Calculated properties

According to PBEsol, thortveitite (Sc2Si2O7) (C2/m) has a total (electronic + ionic) dielectric constant of 10.4. According to PBEsol, SrSnS2 (R-3m) (remark: doubtful) has a total (electronic + ionic) dielectric constant of 42.2. According to PBEsol, CdSnO3 (R32, rhombohedral) (remark: doubtful) has a total (electronic + ionic) dielectric constant of 13.9. At the PBEsol level, PbSiTeO6 (P-6c2, hexagonal) shows a total (electronic + ionic) dielectric constant of 15.3. According to PBEsol, TiSiC2 (P63mc, hexagonal) (applied [0001]–[11-20] shear of +3.6%) (remark: doubtful) has a total (electronic + ionic) dielectric constant of 24.4. According to PBEsol, Cs2SiF6 (Fm-3m, cubic) has a total (electronic + ionic) dielectric constant of 5.4. According to PBEsol, LiZn2GaO4 (I-42m, tetragonal) has a total (electronic + ionic) dielectric constant of 8.2. At the PBEsol level, NaNCO (R3m, rhombohedral) (+1.2% isotropic strain within the (0001) plane) shows a total (electronic + ionic) dielectric constant of 4.4. According to PBEsol, Ca2SeF2 (P-3m1, trigonal) has a total (electronic + ionic) dielectric constant of 9.7. According to PBEsol, Ga4AlBN6 (P3m1, trigonal) has a total (electronic + ionic) dielectric constant of 12.7. According to r²SCAN, Na2CrO4 (R-3) (+0.5% biaxial strain in the (0001) plane) has a total (electronic + ionic) dielectric constant of 6.1. According to PBEsol, Be3Zn3Se5Te (P3m1, trigonal) (remark: doubtful) has a total (electronic + ionic) dielectric constant of 9.3. According to PBEsol, ThSeF2 (Pmmn) has a total (electronic + ionic) dielectric constant of 20.2. According to r²SCAN, C13H11Br2N2Sb (Cm, monoclinic) (pressurized to 2 GPa) has a total (electronic + ionic) dielectric constant of 5.3. According to r²SCAN, Li2ZnTi3O8 (P213) (+1.6% biaxial strain in the (001) plane) has a total (electronic + ionic) dielectric constant of 32.1. In experiments on unstrained Li2ZnTi3O8 (alloy, P4332), the static permittivity is 25.6 (microwave dielectric measurement). According to PBEsol, BaMgPH (P4/nmm, tetragonal) has a total (electronic + ionic) dielectric constant of 14.9.